Simulation summary

Crystal & Symmetry & System & Method & Remark & Result & experimental value \\
\hline
Fe₅Co₂Pd & R3m & - & MACE-MPA-0 (machine-learned potential) & - & energy of formation 0.06 eV per atom & - \\
Ca₂V₂S₃O₃ & Fmm2 & - & PET-OMat-S (machine-learned potential) & not the ground state; doubtful: it relaxed to a cell whose proportions differ from the given one's by over 8% & volume 16.4 Å³ per atom & - \\
V₄N & Pm3̄m & -1% biaxial strain in the (110) plane & PBEsol+DMFT & - & largest lasting moment of a d shell in the paramagnet 0.423 μB; largest instantaneous moment of a d shell 2.018 μB; mass enhancement of the quasiparticles 1.407 & - \\
RbNaRhF₆ & P312 & - & DFT-LDA & - & density of states within about 0.2 eV of the Fermi level 0.891 states/eV per atom; spin polarisation near the Fermi level -96.88 %; largest spin moment on one atom 0.653 μB & - \\
Hf₂Co & I4/mcm & on the lattice of Ta2Co & SCAN & - & density of states within about 0.2 eV of the Fermi level 1.134 states/eV per atom & - \\
ZrPd₅Ga & P4/mmm & - & DFT-LDA & - & volume 15.4 Å³ per atom & - \\
Ti₃V₂Cr₃ & Immm & - & MACE-MPA-0 (machine-learned potential) & - & volume 13.9 Å³ per atom & - \\
C₁₄H₁₄N₄O₄ & P1̄ & at 2 GPa & rVV10 & - & volume 8.4 Å³ per atom & C14H14N4O4 (P-1) at ambient pressure: volume = 9.93 Å³/atom (298 K, diffraction) \\